Computed values

Within vdW-DF-cx, a (001) slab of Co (cobalt) [Fm-3m] (12.1 Å thick layer) (remark: doubtful: it includes the strain energy of another functional's geometry) is found to have a surface energy σ of 3.30 J m-2. Experimentally, Co (Fm-3m) has a mean surface energy of 1.95 J/m² (solid-vapour, near melting point). spinel LiTi2O4 [Fd-3m] was studied in LDA, where its electronic DOS in a window of about ±0.4 eV centered on the Fermi energy equals 0.369 states/eV per atom. Within LAK, the 3C-silicon carbide (110) surface (hydrogen-terminated film, 20.0 Å thick) is found to have an electron affinity χ of 3.00 eV. GeSi2N4 [P21/m] was studied in PBE0@PBE, where its computed band gap equals 5.82 eV. ZrTiSnSiO8 [I-4m2] was studied in HSEsol, where its computed band gap equals 4.01 eV. Within PBE, ZnNiIn4O8 [F-43m] is found to have an electronic DOS in a window of about ±0.4 eV centered on the Fermi energy of 0.220 states/eV per atom, a DOS spin polarization near EF of -97.76 % and a maximum site-projected spin moment of 1.516 Bohr magnetons. Within PET-OMat-S (machine-learned potential), In4AlGaP3As3 [Cm] is found to have a V/N of 26.0 A^3/atom. Within PBEsol, InGa7As8 [P1] is found to have a unit cell dimension a of 4.027 Å, a lattice parameter b of 7.766 Å and a unit-cell edge length c of 12.54 Å. Within PBE, an isolated sheet of GeBi2Te4 [R3m] (1-layer slab) (remark: doubtful: it includes the strain energy of another functional's geometry) is found to have a cleaving energy of 0.05 J m-2. Within r2SCAN, defect chalcopyrite cadmium gallium selenide [I-4] is found to have an E_f of -0.75 eV atom⁻¹. The (0001) surface of Mn3Ir [P63/mmc] (8.1 Å film) was studied in PBE (remark: doubtful), where its electronic DOS in a window of about ±0.2 eV centered on the Fermi energy equals 1.252 states/eV per atom. Within PET-OMAD-S (machine-learned potential), a neutral Si monovacancy (V_{Si}) (next to 2 Ge, 2 Mo, 3 Si and 3 W) in WMoGeSi3 [P2_1/m] (24-atom supercell, referenced to the pure elements) is found to have a formation energy E_f of 2.14 eV. the Cd2SeS (100) surface [Pmn2_1] (4.3 Å thick layer) was studied in revTPSS, where its electron affinity χ equals 3.69 eV. Within HSE06@PBE, the (100) surface of LiAlBr4 [Cmmm] (16.8 Å film) is found to have an electron affinity χ of 4.98 eV. Within r2SCAN, ZrSiS (zirconium silicon sulfide) [P4/nmm] is found to have a V/N of 17.1 A^3/atom. Measurements on it find a volume of 16.95 Å³/atom (diffraction). Within r2SCAN, Sn4Si3Ge5 [Cm] is found to have an E_f of 0.09 eV atom⁻¹. MnBi2P2I2 [R-3m] was studied in LDA (remark: doubtful: it includes the strain energy of another functional's geometry), where its E_f equals -0.15 eV atom⁻¹. Substitutional Se on the Sb site (Se_{Sb}) in KHgSb [P6_3/mmc] (12.5% Se substitution) was studied in PBEsol (remark: doubtful: the moment doesn't fit the electron count, so bands are partly filled on this k-mesh), where its total spin magnetic moment of the cell equals 0.553 Bohr magnetons and its maximum site-projected spin moment equals 0.090 Bohr magnetons. Si13C3 [Pm] was studied in PBE, where its unit cell dimension a equals 6.183 Å, its lattice parameter b equals 3.541 Å, its unit-cell edge length c equals 11.94 Å and its conventional unit cell angle β equals 90.00 °. Within RPBE, a neutral Ru-on-Cu antisite in BaCuRuAs2 [I-4m2] (25-atom cell) is found to have an electronic DOS in a window of about ±0.4 eV centered on the Fermi energy of 0.697 states/eV per atom. A (100) film of TiNiSi2 (about 8 Å thick (on the ordered crystal's own axes), with Nb for the outermost Ti) was studied in RPBE, where its electronic DOS in a window of about ±0.2 eV centered on the Fermi energy equals 0.521 states/eV per atom. Within PET-OMat-S (machine-learned potential), SiGe [Pmma] is found to have a GH of 52.19 GPa and a Young's modulus E in the Hill approximation of 126.2 GPa. Within SevenNet-l3i5 (machine-learned potential), the AsP (11-20) surface [R3m] (16.3 Å thick layer) is found to have a surface energy σ of 0.48 J m-2. A sheet of HfTe2 [P-3m1] (1 layer) was studied in SCAN, where its electronic DOS in a window of about ±0.2 eV centered on the Fermi energy equals 0.253 states/eV per atom.